Simulation summary

vdW-DF-cx gives Fe2CoNi (Fm-3m) (at 6 GPa) a density of states within about 0.2 eV of the Fermi level of 1.463 states/eV per atom, a mean Fermi velocity of 1.990 10⁵ m/s, a spin polarisation near the Fermi level of -79.83 % and a largest spin moment on one atom of 2.620 μB.
PBEsol predicts that rhombohedral Pd₄Ni₃ (R3̄m, #166) (+2% biaxial strain in the (0001) plane) has a strain normal to the (0001) plane of -1.532 %.
PBEsol gives trigonal Mn₃Co₆In₂Sb (P3̄m1, #164) a largest spin moment on one atom of 3.147 μB.
PBE gives monoclinic TaNb₃W₄Mo₄ (Cm, #8) a shortest distance from Ta to its first shell of neighbours of 2.787 Å and a longest distance from Ta to its first shell of neighbours of 2.820 Å.
PET-OMat-S (machine-learned potential) gives monoclinic Ag₃Cu₃Sn₂ (Pm, #6) (+2% uniaxial strain along [001]) a volume of 17.1 Å³/atom.
GFN1-xTB (tight binding) predicts that rhombohedral GaAlPAs (R3m, #160) (+0.5% biaxial strain in the (11-20) plane) has a volume of 22.4 Å³/atom.
GW (G0W0 from LDA) gives trigonal Ga₂InP₂As (P3m1, #156) (at 6 GPa) a calculated band gap of 0.89 eV.
PBEsol gives trigonal Sr₃GeSe (P3m1, #156) (remark: doubtful) a hole mass (harmonic mean over directions) of 0.422 m_e.
HSE06@PBE predicts that monoclinic ordered Hf₀.₅Zr₀.₅O₂ (P2₁/m, #11) (+1% biaxial strain in the (001) plane) has a calculated smallest direct gap of 6.344 eV.
HSE06 predicts that tetragonal thallium monoselenide (I4/mcm, #140) has a calculated smallest direct gap of 1.254 eV. Experimentally, it has a smallest direct gap of 0.99 eV (in the basal plane, polarised optical measurement).
PBE gives tetragonal magnesium metatitanate (MgTiO₃) (I4/mcm, #140) (on the lattice of MgHfO3) a mean distance to the nearest neighbour of 2.106 Å and a mean distance from the Ti site to its 6 nearest neighbours of 2.037 Å.
PBE predicts that hcp tantalum metal (P6₃/mmc, #194) has a lowest optical phonon at the zone centre (negative if imaginary) of -66.85 cm⁻¹.